DFT results

With PBE0, we obtain for stishovite (SiO2) [P42/mnm] a calculated smallest direct gap of 7.858 eV. In experiments on it, the optical gap is 8.75 eV (single crystal, 290 K, optical absorption threshold).